Calculated properties

compound & symmetry & case & lab value & method & remark & result \\
\hline
BaYCu$_{2}$Ge$_{2}$ & P$\bar{3}$m1, no. 164 & - & - & HLE17 & - & near-Fermi-level density of states (DOS, window half-width ≈ 0.4 eV) 0.465 states/eV per atom \\
MgZn$_{3}$Si$_{2}$O$_{8}$ & C2, no. 5 & neutral interstitial Li atom, supercell size: 28 atoms, reference: pure elements & - & HSE06 hybrid DFT & doubtful: it includes the strain energy of another functional's geometry & defect formation energy 1.71 eV \\
Ti$_{6}$GaN & - & (11$\bar{2}$0) thin film, slab thickness of about 12 Å, indexed in the ordered cell, Ti atoms nearest the surface replaced with Hf & - & HSE06 hybrid DFT & - & electron work function 3.57 eV \\
Ti$_{4}$IrAu(110) slab & P4/mmm, no. 123 & 6.4 Å slab & - & r2SCAN meta-GGA & - & electron work function 4.02 eV \\
LuTaN$_{2}$O & Pmc2$_{1}$, no. 26 & neutral N-site vacancy (site 1 of 3), supercell size: 40 atoms, reference: pure elements & - & r2SCAN meta-GGA & - & defect formation energy 3.74 eV \\
MgSc$_{5}$Ni$_{4}$(101) slab & P4/mmm, no. 123 & 12.4 Å slab & - & BEEF-vdW & doubtful: it includes the strain energy of another functional's geometry & specific surface energy 1.64 J/m² \\
Co$_{2}$AlSi$_{2}$ & P$\bar{3}$m1, no. 164 & - & - & mTASK & - & near-Fermi-level density of states (DOS, window half-width ≈ 0.4 eV) 0.290 states/eV per atom \\
W$_{4}$Te$_{3}$S$_{5}$ & Cm, no. 8 & - & - & r2SCAN+rVV10 & - & D$_{calc}$ 8.409 g/cm^3; mean nearest-neighbor separation 2.479 Å; lattice constant a 27.36 Å; lattice parameter b 3.301 Å; c-axis lattice parameter 5.661 Å; conventional unit-cell parameter β 99.12 degrees \\
weissbergite (thallium antimony sulfide) & P$\bar{1}$, no. 2 & substitutional Te impurity at the S site (site 4 of 4), 1 out of 16 & - & GGA-PBEsol & - & substitutional energy 0.52 eV \\
NiAuIn$_{4}$(101) slab & P4/mmm, no. 123 & 7.3 Å slab & - & HSE06 hybrid DFT & - & near-Fermi-level density of states (DOS, window half-width ≈ 0.2 eV) 0.434 states/eV per atom \\
Pb$_{6}$Te$_{3}$Se$_{2}$S & Pmm2, no. 25 & - & - & HISS & - & calculated electronic band gap 0.90 eV \\
PtAuBi$_{2}$ & R$\bar{3}$m, no. 166 & - & - & HLE17 & - & calculated electronic band gap 0.00 eV \\
LaAu3In4 & P4/mmm & Cd substituting for Au (5-fold site), 1 in 12 & - & HSE06 hybrid DFT & - & substitutional energy 0.70 eV \\
BaMg2N2O8 & P-3 & - & - & MACE-MPA-0+D3(BJ) (machine-learned potential) & - & cell volume per atom 13.9 Å3/atom \\
SrPd$_{4}$In$_{6}$(100) slab & I$\bar{4}$2m, no. 121 & 10.5 Å slab & - & GGA-PBEsol & - & specific surface energy 1.23 J/m² \\
tricopper silicide (Cu$_{3}$Si) & P6$_{3}$/mmc, no. 194 & (0001) surface plane, 6.1 Å slab & - & DFT-LDA & doubtful & near-Fermi-level density of states (DOS, window half-width ≈ 0.2 eV) 0.345 states/eV per atom \\
ordered YAgSe0.5S0.5Te & Cm, No. 8 & - & - & MACE-MPA-0 (machine-learned potential) & - & cell volume per atom 27.0 Å3/atom \\
rutile hafnium oxide & - & - & HfO2 (P21/c): shear modulus = 109.2 GPa (powder, sonic resonance at room temperature); HfO2 (monoclinic, P21/c): Young's modulus = 240 GPa (298 K) & GGA-PBEsol & - & Hill shear modulus 103.0 GPa; VRH Young's modulus 267.6 GPa; second-order elastic constant C$_{11}$ 275.1 GPa; second-order elastic constant C$_{12}$ 196.2 GPa; second-order elastic constant C$_{13}$ 152.2 GPa; second-order elastic constant C$_{44}$ 102.7 GPa \\
HfZrZn4 & Immm & (100) surface, 6.4 Å film & - & r2SCAN meta-GGA & - & electron work function 4.47 eV \\
scheelite-type strontium tungstate & - & substitutional Pt impurity at the W site, 25% Pt doping & - & DFT-LDA & - & net spin magnetisation per cell 2 μB; largest atomic spin magnetic moment 0.478 μB \\
SrIrNiZn(11$\bar{2}$0) slab & R3m, no. 160 & 4.2 Å slab & - & HSE06 hybrid DFT & - & calculated electronic band gap 0.00 eV \\
Mg3Se2Te & Cc & (010) surface, 6.5 Å film & - & r2SCAN meta-GGA & - & specific surface energy 0.47 J/m² \\
Sc$_{3}$GaAl$_{2}$N$_{6}$ & P$\bar{3}$m1, no. 164 & neutral Sc-site vacancy (site 1 of 2), supercell size: 48 atoms, reference: pure elements & - & r2SCAN meta-GGA & - & defect formation energy 9.25 eV \\
RuCo2Ni3Al6 & P2/m & (100) surface, 12.1 Å film & - & GGA-PBEsol & - & electron work function 4.90 eV \\